Simulation summary

At the DFT (LDA) level, Ni$_{4}$YSi in Cmmm (on the lattice of YNi4Al) shows a computed E$_{g}$ of 0.00 eV.
At the HLE17 level, AlInO$_{3}$ in R3m (-3.6% biaxial strain in the (11-20) plane, other dimensions held) shows a computed E$_{g}$ of 3.52 eV.
At the WC level, RuPt2Cd in P4/mmm shows a computed E$_{g}$ of 0.00 eV.
At the evGW@r2SCAN level, AgCu2PS4 in Pmn21 (+2.4% uniaxial strain along [010]) shows a computed E$_{g}$ of 2.22 eV.
According to r2SCAN+SOC, TiHfSi in P4/nmm (+1.6% uniaxial strain along [110]) has a computed E$_{g}$ of 0.00 eV.
At the r2SCAN+D3(BJ) level, GeSn$_{2}$S$_{6}$ in R$\bar{3}$ shows a computed E$_{g}$ of 1.53 eV.
According to hybrid DFT (HSE06), BaBeSiO4 in Cm has a computed E$_{g}$ of 6.32 eV.
At the HSEsol level, PdPt$_{2}$Y in Cmmm shows a computed E$_{g}$ of 0.00 eV.
At the hybrid DFT (HSE06) level, GeSi$_{7}$ in P$\bar{4}$m2 (-4.5% uniaxial strain along [001]) shows a computed E$_{g}$ of 0.44 eV.
At the hybrid DFT (HSE06) level, Ge$_{9}$C in R3m (+0.8% uniaxial strain along [0001]) shows a computed E$_{g}$ of 0.00 eV.
According to hybrid DFT (HSE06), Al$_{3}$NP$_{2}$ in P$\bar{4}$m2 has a computed E$_{g}$ of 1.18 eV.
At the HSE12 level, Pd$_{2}$PtHf in P4/mmm shows a computed E$_{g}$ of 0.00 eV.
According to hybrid DFT (HSE06), LaYMo2N6 in Pm has a computed E$_{g}$ of 2.27 eV.
Measurements on VYO4 (I41/amd) find an optical gap of 3.78 eV (at an unstated temperature, by optical absorption, on a single crystal). At the CAM-B3LYP level, wakefieldite (VYO$_{4}$) shows a computed E$_{g}$ of 7.56 eV.
At the hybrid DFT (HSE06) level, CuNiAuHf in Pmmm shows a computed E$_{g}$ of 0.00 eV.
At the HISS level, AlGaCu$_{2}$Zr$_{2}$ in P$\bar{6}$m2 (on the lattice of Zr2Pt2GaAl) shows a computed E$_{g}$ of 0.00 eV.
At the HISS level, Rh$_{4}$TiZrHf$_{6}$ in I4mm shows a computed E$_{g}$ of 0.00 eV.
According to hybrid DFT (HSE06), CdCu$_{2}$GeS$_{2}$Te$_{2}$ in Fmm2 has a computed E$_{g}$ of 0.76 eV.
Experimentally, Zn2MgO3 (alloy, P63mc) has a band gap of 3.99 eV (film, optical transmission). According to RS-DDH, Zn$_{2}$MgO$_{3}$ in I$\bar{4}$m2 (-1% biaxial strain in the (001) plane) has a computed E$_{g}$ of 3.80 eV.
According to DFT (r2SCAN), AuNi$_{4}$Sc in F$\bar{4}$3m (+3.6% uniaxial strain along [111]) has a computed E$_{g}$ of 0.00 eV.
According to mBEEF, B2Al2P3Sb in R3m has a computed E$_{g}$ of 0.00 eV.
According to HISS+SOC, AuInAg2 in P4mm has a computed E$_{g}$ of 0.00 eV.
In the lab, Mn3Si (Fm-3m) shows a band gap of 0 eV (metallic, no gap). According to AM05, Mn3Si in Pm-3n has a computed E$_{g}$ of 0.00 eV.
According to hybrid DFT (HSE06), Zn$_{3}$Cd$_{2}$S$_{5}$ in R3m has a computed E$_{g}$ of 2.46 eV.
At the ωB97X level, CaSr$_{3}$S$_{4}$ in P4/mmm shows a computed E$_{g}$ of 8.13 eV.
In the lab, CdO (phase not stated) at ambient pressure shows an optical gap of 2.1 eV (table mostly from optical gaps). At the WC level, CdO in F$\bar{4}$3m (at 9 GPa) shows a computed E$_{g}$ of 0.00 eV.
At the HISS+SOC level, Sn$_{2}$MgBaTe$_{4}$ in P2/m shows a computed E$_{g}$ of 0.41 eV.
According to DFT (LDA), Ga$_{3}$Ir$_{3}$TiHf$_{2}$Mg$_{3}$ in Imm2 has a computed E$_{g}$ of 1.00 eV.
At the SCAN+rVV10 level, Ga$_{3}$Zn$_{3}$Sb$_{2}$AsS$_{3}$ in Cm shows a computed E$_{g}$ of 0.48 eV.
At the hybrid DFT (HSE06) level, Al$_{2}$LiNaO$_{4}$ in R$\bar{3}$m (2 + 2 superlattice) shows a computed E$_{g}$ of 7.23 eV.
According to M06-2X, LiGeP in P3m1 has a computed E$_{g}$ of 3.19 eV.
At the rVV10 level, Hf$_{2}$S$_{2}$SeTe in P3m1 shows a computed E$_{g}$ of 0.00 eV.